First-principles data

crystal  symmetry  system  expt.  method  remark  result
PdNi  R3̄m  Zn_Ni, 1/16 substitution  -  SCAN  -  density of states within about 0.4 eV of the Fermi level 0.514 states/eV per atom; spin polarisation near the Fermi level -32.54 %; largest spin moment on one atom 1.034 μB
Sr3As4  Fdd2  -  -  WC  -  calculated band gap 0.59 eV
Nb4CoSi  P4/mcc  (101) surface, 5.8 Å film  -  AM05  doubtful: it includes the strain energy of another functional's geometry  surface energy 2.83 J/m2
ilmenite NaNbO₃  -  (101̄1) face, t_film = 17.9 Å  -  r²SCAN  -  ionization energy 6.84 eV
tetragonal LaVO₄  I4₁/amd  (100) face, t_film = 3.8 Å  -  GGA-PBE  -  electron affinity 3.37 eV
NaCrSe₂  R3̄m  Cd_Na, 1/7 substitution  -  GGA-PBE  doubtful: it includes the strain energy of another functional's geometry  substitution energy 1.80 eV
ordered W₀.₆Mo₀.₄  -  (100) thin film, ≈13-Å-thick layer, film plane {211} in the underlying cubic frame, outermost W exchanged for Ta  -  GGA-PBE  -  density of states within about 0.2 eV of the Fermi level 0.727 states/eV per atom
ordered Zr₀.₅Ti₁.₅Te₂P  -  Va_Ti⁰ (site 3 of 3) in a sheet, 20-atom supercell, referenced to the pure elements  -  LDA  doubtful: it includes the strain energy of another functional's geometry  defect formation energy 3.92 eV
ordered Cd₀.₅Zn₀.₅S  R3m  (112̄0) face, t_film = 5.9 Å  -  HSE  -  calculated smallest direct gap 3.269 eV
ordered W₀.₅Mo₀.₅S₁.₅Se₀.₅  P3m1  N_Se, 1/4 substitution  -  PBE+D3(BJ)  -  lattice constant a 3.162 Å; lattice constant c 12.24 Å; mean distance from the doped site to its 3 nearest neighbours 1.991 Å; change in volume per atom -1.501 %
ordered Mg₀.₇₅Cd₀.₂₅  Pm3̄m  (111) face, t_film = 12.5 Å  -  LDA  -  calculated band gap 0.00 eV
TiTaSi₄  Amm2  (010) face, t_film = 7.1 Å  -  PW91  -  work function 4.68 eV
In4AlP3As2  R3m  (11-20) surface, 4.2 Å film  -  HSE03  -  electron affinity 3.47 eV
ordered GaTe₀.₅Se₀.₅  P3m1  free-standing 2D crystal, number of layers: 3  -  PBEsol+D3(BJ)  doubtful  electron affinity 3.85 eV
ordered Ta₀.₅Nb₀.₅N  P3̄m1  (101̄0) face, t_film = 7.5 Å  -  GGA-PBEsol  -  surface energy 2.41 J/m2
Mg₃Cd₃SeTe₅  Cm  -  -  MACE-MPA-0+D3(BJ) (machine-learned potential)  -  bulk modulus 39 GPa
ordered Ga₀.₈Al₀.₂P₀.₂As₀.₈  I4̄m2  (100) face, t_film = 8.0 Å  -  GGA-PBEsol  -  electron affinity 4.15 eV
zinc-blende CuBr  -  (110) face, t_film = 6.1 Å  -  HSE  -  electron affinity 3.87 eV
Mo4S6SeTe  Pm  Bi substituting for S (site 5 of 6), 1 in 12  -  PBE+D3(BJ)  -  lattice constant a 5.576 Å; lattice constant b 3.223 Å; lattice constant c 12.61 Å; mean distance from the doped site to its 3 nearest neighbours 2.866 Å; change in volume per atom 2.901 %
BaAl4  I4/mmm  neutral Al vacancy (4-fold site), 45-atom cell, Al-rich  -  PET-OMAD-S (machine-learned potential)  -  defect formation energy 1.21 eV
NiPS₃  C2/m  Cl_S (site 1 of 2), 1/18 substitution  -  PBE+D3(BJ)  -  lattice constant a 5.773 Å; lattice constant b 9.990 Å; lattice constant c 6.543 Å; mean distance from the doped site to its nearest neighbour 2.034 Å; change in volume per atom 1.795 %
FeAl₂F₉  P3̄m1  -  -  HSE03  -  largest spin moment on one atom 4.398 μB
LiSbSe2  -  Bi substituting for Se (6-fold site) in a sheet, 1 in 16  -  GGA-PBE  doubtful: it includes the strain energy of another functional's geometry  substitution energy 2.10 eV
PtNi2Cu2Al5  P3m1  -  -  LDA  -  volume 13.7 Å³/atom
w-BN  P63mc  (10-10) surface, 6.6 Å film  -  GGA-PBE  -  surface energy -0.62 J/m2
NbWO₄  Cm  -  -  GGA-PBE  -  density of states within about 0.2 eV of the Fermi level 0.334 states/eV per atom
ZrIn₂N₃  Immm  -  -  GGA-PBE  -  density of states within about 0.4 eV of the Fermi level 0.358 states/eV per atom; Drude plasma energy (mean over directions) 3.643 eV; resistivity times mean free path, ρλ (mean over directions) 17.66 10⁻¹⁶ Ω m²
TiHfCN  R3m  Zr_Hf (next to 6 N), dopant: Zr, 12.5%  -  GGA-PBEsol  -  lattice constant a 3.132 Å; lattice constant c 30.38 Å; mean distance from the doped site to its 6 nearest neighbours 2.240 Å; change in volume per atom 0.222 %
TiNbCN  P3m1  (11-20) surface, 8.9 Å film  -  vdW-DF-cx  doubtful: it includes the strain energy of another functional's geometry  surface energy 2.98 J/m2
NaCrS₂  P3̄m1  -  NaCrS2 (R-3m): ordered moment 2.48 μB (for Cr, powder neutron diffraction)  HSE03  -  largest spin moment on one atom 3.091 μB
ordered Cd₀.₈Hg₀.₂Se  Imm2  -  -  PET-OMat-S+D3(BJ) (machine-learned potential)  -  bulk modulus 49 GPa
skippenite (Bi₂Se₂Te)  R3̄m  -  Bi2Se2Te (alloy, R-3m): band gap 0.25 eV (ARPES at 10-80 K)  PBE+D3(BJ)  -  calculated widest gap near the Fermi level 0.566 eV; calculated gap between filled and empty levels 0.566 eV